[SCAN] tetragonal dibarium ferrite in P4/mmm (remark: not the ground state): net spin moment = 1.05 μ_B/atom
[PBEsol+DMFT] 2H-CuAlO2 in P63/mmc: largest screened d-shell local moment in the paramagnetic phase = 0.003 μB, largest equal-time local magnetic moment of any d shell = 0.363 μB
[HSE06 hybrid DFT] tetragonal La2Au3Al4Ge in P-4m2, uniaxial [100] strain of -2%: cell volume per atom = 20.5 Å³/atom
[HSE06+D3] cubic krypton in Fm-3m, pressure: 3 GPa: calculated lowest direct band-gap energy E_dir = 8.940 eV; vs measured: Kr (solid, Fm-3m) at ambient pressure: band gap = 11.6 eV (single crystal)
[PET-OMat-S (machine-learned potential)] TiMn4In in F-43m: cell volume per atom = 13.3 Å³/atom
[r2SCAN meta-GGA] orthorhombic Pb2CSn in Ama2: density of states within about 0.2 eV of the Fermi energy = 0.296 states/eV per atom
[DFT (PBEsol)] orthorhombic Sc6FeAg2 in Amm2, (010) biaxial strain, ε = -0.8%: maximum distance from Fe to its first-shell neighbors = 2.741 Å, strain perpendicular to the (010) plane = 1.018 %
[r2SCAN+D3(BJ)] beta-V2O5 in P21/m: calculated lowest direct band-gap energy E_dir = 2.057 eV; vs measured: V2O5 (Pmmn): smallest direct gap = 2.3 eV (powder, diffuse reflectance)
[DFT-LDA] In6AlAs2Bi5 in Cm, on the lattice of In6AlAs2Sb5: calculated band gap = 0.00 eV
[HISS] cubic PuSn3 in Pm-3m (remark: not the ground state): calculated band gap = 0.00 eV
[DFT (PBEsol)] triclinic ScAu3O6 in P-1: Hill-averaged shear modulus G_H = 39.05 GPa, E_Hill = 105.1 GPa, Voigt-Reuss-Hill Poisson ratio ν_VRH = 0.346, isotropic aggregate V_P = 4.271 km s⁻¹, transverse sound velocity v_t of the polycrystalline aggregate = 2.072 km s⁻¹
[r2SCANh] rhombohedral TlICl6 in R-3m: calculated lowest direct band-gap energy E_dir = 2.933 eV
[r2SCAN meta-GGA] monoclinic ordered In0.125Al0.875As0.875P0.125 in Cm, pressure: 2 GPa: maximum distance from Al to its first-shell neighbors = 2.460 Å, volumetric strain = -2.479 %
[DFT (PBEsol)] monoclinic IrPd3Ge4 in Pm: formation enthalpy = -0.48 eV/atom
[DFT (PBEsol)] In3PAs2 in I-4m2: bulk elastic modulus = 59 GPa
[HSE06 hybrid DFT] MgAu2CoC in P4/mmm: net spin moment = 0.37 μ_B/atom
[DFT (PBEsol)] Mo2InGaO8 in Imm2, at 7.5 GPa: calculated band gap = 0.00 eV
[PET-OMAD-S (machine-learned potential)] tetragonal ordered InAs0.25Sb0.75 in I-42m: bulk elastic modulus = 44 GPa
[HSE06 hybrid DFT] trigonal Pb5CdSe3Te3 in P3m1, (11-20) biaxial strain, ε = -4.5% (remark: doubtful: two programs disagree under PBEsol): energy relative to the unstrained structure = 32.56 meV atom⁻¹
[r2SCAN meta-GGA] Cd2SnSTeSe in Cmcm: formation enthalpy = -0.47 eV/atom
[optB86b-vdW] monoclinic Sn4Ge7C5 in Pm: density of states within about 0.4 eV of the Fermi energy = 0.274 states/eV per atom
[DFT-LDA] trigonal VWIn in P3m1: formation enthalpy = 0.27 eV/atom
[r2SCAN meta-GGA] cubic Ru3Ga in Pm-3m: bulk elastic modulus = 262 GPa
[r2SCAN+D3(BJ)] C13H10N4S5 in C2: cell volume per atom = 12.2 Å³/atom